Simulation summary

PBEsol gives Mg<sub>3</sub>Sb<sub>2</sub> (Pn-3m) a cell volume per atom of 28.6 Å³ per atom. In the lab, Mg3Sb2 (P-3m1) shows a volume of 26.18 Å³/atom (diffraction).